Computed values

La,W-codoped polar orthorhombic HfO2 (Pca2₁) with 6.25% La and 3.12% W on the cation sites (stress-free, one quasi-random Hf29La2WO64 cell) was studied in r2SCAN meta-GGA (remark: not checked against measurements), where its a-axis length equals 5.283 Å, its lattice parameter b equals 5.074 Å and its c equals 5.098 Å.
Within RPBE, Li2PtGa in F-43m is found to have a unit cell dimension a of 6.132 Å. When it is measured, a = 6.069 Å (diffraction).
Ir2P in Fm-3m was studied in DFT (PBEsol) (remark: the lattice has imaginary phonons at 295 K in one or more functionals), where its unit cell dimension a equals 5.533 Å. In the lab, Ir2P (Fm-3m) shows a = 5.535 Å (antifluorite).
wurtzite AlN with Ca on 16.7% of the cation sites and Si on 16.7% of the cation sites ((0001) film at +3% biaxial strain, one quasi-random Al32Ca8Si8N48 cell) was studied in r2SCAN meta-GGA (remark: not checked against measurements), where its a-axis length equals 3.281 Å and its c equals 4.980 Å.
perovskite-structured SrTiO3 ((111) film clamped to the lattice of CaRuO3, space group P-1, pseudocubic axes a ≤ b ≤ c) was studied in DFT (PBEsol) (remark: not checked against measurements), where its unit-cell dimension a equals 3.844 Å, its b equals 3.858 Å, its lattice constant c equals 3.862 Å, its volume per formula unit equals 57.24 Å3, its mean interoctahedral B–X–B bond angle equals 169.4 degrees and its largest deviation of α, β or γ from 90° equals 1.5 degrees.
Pca2₁ HfO2 with 6.25% Al on cation sites, compensated by vacancies on 1.56% of O sites (stress-free, one quasi-random Hf30Al2O63 cell) was studied in HSE06 hybrid DFT (remark: not checked against measurements), where its a-axis length equals 5.243 Å, its lattice parameter b equals 5.013 Å and its c equals 5.049 Å.
Within DFT (PBEsol), polar orthorhombic (Pca21) HfO2 with Sc on 6.25% of the cation sites and compensating vacancies on 1.56% of the O sites ((111) film at 0% biaxial strain, one quasi-random Hf30Sc2O63 cell) (remark: not checked against measurements) is found to have an a-axis length of 5.218 Å, a lattice parameter b of 5.014 Å and a c of 5.061 Å.
NaCl-type Zn0.67Mg0.33O with Y on 4.17% of cation sites, compensated by 2.08% cation-site vacancies (stress-free, one quasi-random Zn29Mg16Y2O48 cell) was studied in r2SCAN+rVV10 (remark: not checked against measurements), where its a-axis length equals 4.265 Å.